Simulation summary

Formula	Symmetry	Case	Theory	Calculated minimum vertical gap between the valence and conduction bands [eV]	observed
double perovskite Sr<sub>2</sub>CaWO<sub>6</sub>	No. 14	-	r2SCANh	4.50	optical gap 3.6 eV (at room temperature, from the onset of optical absorption)
Na<sub>3</sub>VB<sub>6</sub>O<sub>13</sub>	No. 19	-	optB86b-vdW	3.38	-
bismuth cadmium sulfide (Bi<sub>2</sub>CdS<sub>4</sub>)	No. 12	on the r2SCAN+rVV10 structure	G0W0 from PBE	2.03	-
tantalum pentachloride	No. 12	-	r2SCAN0	5.05	-
Zn3P2S8	P-4n2	on the r2SCAN structure	G0W0 from r2SCAN	4.13	band gap 3.12 eV (optical)
wulfenite (PbMoO4)	I41/a	on the r2SCAN structure	HSE	3.89	-
cesium palladium selenide (Cs<sub>2</sub>PdSe<sub>8</sub>)	No. 142	on the r2SCAN+rVV10 structure	LC-ωPBE	6.81	-
BaCuSeF	No. 129	on the r2SCAN structure	HSE	2.55	band gap 3.0 eV (optical measurement)
thorium selenide (Th<sub>2</sub>Se<sub>5</sub>)	No. 60	on the r2SCAN structure	r2SCAN0	2.08	-
CsCl-type cesium bromide	No. 221	on the r2SCAN+rVV10 structure	HSE	5.78	band gap 7.3 eV
barium yttrium indium telluride (Ba<sub>2</sub>YInTe<sub>5</sub>)	No. 36	-	r2SCAN+D4	1.10	band gap 1.36 eV (powder, diffuse reflectance)
joegoldsteinite (manganese thiochromite)	-	-	HSEsol	2.49	-